Simulation summary

1. KFeO2 [C2]: r2SCAN+U formation energy from the elements -1.6 eV atom⁻¹; vs observed: KFeO2 (Pbca): formation enthalpy = -691 kJ/mol, or -1.79 eV/atom (298 K, thermochemical tables)
2. tetragonal CsMnP [P4/nmm, No. 129]: DFT-r2SCAN formation energy from the elements -0.7 eV atom⁻¹
3. scheelite-type ErVO4: DFT-r2SCAN formation energy from the elements -3.3 eV atom⁻¹
4. cubic AgInTe2 [Fd-3m, No. 227]: DFT-r2SCAN formation energy from the elements -0.3 eV atom⁻¹; vs observed: AgInTe2 (I-42d): formation enthalpy = -123 kJ/mol
5. GeH4 [Imm2]: r2SCAN+D4 formation energy from the elements 0.2 eV atom⁻¹
6. cubic Lu2MnO4 [Fd-3m, No. 227]: DFT-r2SCAN formation energy from the elements -3.2 eV atom⁻¹
7. orthorhombic Cr2O3F [Amm2, No. 38]: r2SCAN+U formation energy from the elements -2.4 eV atom⁻¹
8. orthorhombic CsNiWCl6 [Pmma, No. 51]: r2SCAN+U+rVV10 formation energy from the elements -1.3 eV atom⁻¹
9. rhombohedral CaHf2O3F4 [R-3m, No. 166]: DFT-HSE06 formation energy from the elements -3.7 eV atom⁻¹
10. rhombohedral Li2ReO3 [R-3c, No. 167]: DFT-r2SCAN formation energy from the elements -1.9 eV atom⁻¹
11. orthorhombic Sr2Rh5B4 [Fmmm, No. 69]: DFT-PBE formation energy from the elements -0.6 eV atom⁻¹
12. orthorhombic LaZnGa [Pnma, No. 62]: DFT-r2SCAN formation energy from the elements -0.6 eV atom⁻¹
13. monoclinic Cu2HfSe3 [C2/m, No. 12]: r2SCANh formation energy from the elements -0.9 eV atom⁻¹
14. trigonal CsAu3S2 [P-3m1, No. 164]: r2SCAN+rVV10 formation energy from the elements -0.5 eV atom⁻¹
15. monoclinic Rb2LaUSe4 [P2/m, No. 10]: DFT-PBE formation energy from the elements -1.5 eV atom⁻¹
16. cubic LiTaN2 [Fd-3m, No. 227]: DFT-r2SCAN formation energy from the elements -1.2 eV atom⁻¹